First-principles data

CsZnPO4 (space group P-3) was studied in r2SCAN, where its net magnetization equals 0.00 μB/atom.

Within r2SCAN, MnPtBe (space group P6_3/mmc) is found to have a net magnetization of 0.00 μB/atom.

Measurements on Fe0.75Pt0.25 (Pm-3m) find a saturation moment per atom of 2.15 μB. Within r2SCAN, Fe3Pt (space group P4/mbm) is found to have a net magnetization of 2.33 μB/atom.

LiTiOF3 (space group Cc) was studied in r2SCAN, where its net magnetization equals 0.00 μB/atom.

Within PBE, CsLuOF2 (space group P4/mmm) is found to have a net magnetization of 0.00 μB/atom.

Within r2SCAN, NiPdSi (space group Pnma) is found to have a net magnetization of 0.00 μB/atom.

Sr2MnOsO6 (space group I4/m) was studied in r2SCAN, where its net magnetization equals 0.00 μB/atom.

Within r2SCAN, VFe2Co (space group F-43m) is found to have a net magnetization of 1.44 μB/atom.

Lu7Pd2Te2 (space group Imm2) was studied in r2SCAN, where its net magnetization equals 0.00 μB/atom.

VIr2 (space group Pnma) was studied in r2SCAN, where its net magnetization equals 0.00 μB/atom.

Within r2SCAN+rVV10, Nb2O2BrF5 (space group P1) is found to have a net magnetization of 0.00 μB/atom.

Eu4IrPt3 (space group Pmm2) was studied in r2SCAN, where its net magnetization equals 3.35 μB/atom.

Within optB86b-vdW, Ba2SbI (space group R-3m) is found to have a net magnetization of 0.00 μB/atom.

Within PBE+U, CdMnV2O6 (space group Pmma) is found to have a net magnetization of 0.70 μB/atom.

Within r2SCAN+D4, ordered MoTe1.5S0.5 (space group Cm) is found to have a net magnetization of 0.00 μB/atom.

Co7Ga6Ge2 (space group R-3m) was studied in r2SCAN, where its net magnetization equals 0.26 μB/atom.

LaScPt2 (space group Cmcm) was studied in r2SCAN, where its net magnetization equals 0.00 μB/atom.

WSi4ON6 (space group P-6m2) was studied in r2SCAN+rVV10, where its net magnetization equals 0.00 μB/atom.

Sc3Ni2Cu5Zn4 (space group R-3m) was studied in r2SCAN, where its net magnetization equals 0.00 μB/atom.

Within r2SCAN+rVV10, Rb2AgCuF6 (space group P4/mbm) is found to have a net magnetization of 0.00 μB/atom.

Within r2SCAN, HfTaCo (space group F-43m) is found to have a net magnetization of 0.00 μB/atom.

Within r2SCAN+U, CsCrWCl6 (space group C2) is found to have a net magnetization of 0.00 μB/atom.

Within PBE, AgCd2GaS4 (space group Pmn21) is found to have a net magnetization of 0.00 μB/atom.

SrNiTeO6 (space group P312) was studied in r2SCAN+U, where its net magnetization equals 0.00 μB/atom.